{"compound": "rhombohedral Zn4HgTe5", "space_group": "R3m", "method": "r2SCAN meta-GGA", "volume [A^3/atom]": 29.9}
{"compound": "trigonal LiIrTe2", "space_group": "P-3m1", "system": "sheared by +6.75% between the [11-20] and [1-100] axes", "method": "BEEF-vdW", "strain energy per atom [meV per atom]": 15.05, "shear stress [GPa]": 3.179}
{"compound": "rhombohedral Rb3K3TeS2Se3", "space_group": "R3", "method": "HSE06 hybrid DFT", "volume [A^3/atom]": 37.7}
{"compound": "Rb3KH4", "space_group": "Cmmm", "method": "PET-OMat-S (machine-learned potential)", "volume [A^3/atom]": 26.6}
{"compound": "HgCd3SeTe3", "space_group": "R3m", "method": "r2SCAN meta-GGA", "remark": "without LO-TO splitting", "highest optical phonon frequency at Γ [cm^-1]": 180}
{"compound": "trigonal Sn2GePb9", "space_group": "P3m1", "method": "DFT-LDA", "E_f [eV atom⁻¹]": 0.22}
{"compound": "trigonal Ba2CN2F2", "space_group": "P-3m1", "method": "DFT-LDA", "remark": "doubtful: it includes the strain energy of another functional's geometry", "E_f [eV atom⁻¹]": -2.27}
{"compound": "WMoAl2", "space_group": "Pmmm", "method": "PET-OMAD-S (machine-learned potential)", "remark": "without LO-TO splitting", "highest optical phonon frequency at Γ [cm^-1]": 384}
{"compound": "cubic Ba2ZrTiO6", "space_group": "Fm-3m", "method": "DFT (PBEsol)", "computed bandgap energy [eV]": 2.39, "experiment": "Ba2ZrTiO6 (alloy, Pm-3m): band gap 3.3 eV (diffuse reflectance)"}
{"compound": "monoclinic HfTaPd10", "space_group": "C2/m", "method": "HSE06 hybrid DFT", "E_f [eV atom⁻¹]": -0.66}
{"compound": "monoclinic YInO3 (yttrium indium oxide)", "space_group": "Cm", "method": "DFT-LDA", "remark": "doubtful: it includes the strain energy of another functional's geometry", "Y2O3–In2O3 mixing energy (C2/m endmembers as reference) [meV per atom]": 16.38}
{"compound": "tetragonal Sc2LaNi", "space_group": "P4mm", "method": "vdW-DF-cx", "computed bandgap energy [eV]": 0.00}
{"compound": "tetragonal K2Na2SSe", "space_group": "P4mm", "method": "r2SCAN meta-GGA", "computed minimum direct energy gap [eV]": 2.880}
{"compound": "orthorhombic PtAu2Cu", "space_group": "Cmmm", "method": "r2SCAN meta-GGA", "electron-phonon coupling constant λ": 0.146, "electron mean free path (EMFP) at 300 K [nm]": 30.97}
{"compound": "tetragonal PbB2S4", "space_group": "I422", "method": "r2SCAN meta-GGA", "remark": "doubtful", "electron effective mass [m_e]": 1.16}
{"compound": "rhombohedral CsRbBr2", "space_group": "R-3m", "method": "DFT-LDA", "volume [A^3/atom]": 40.0}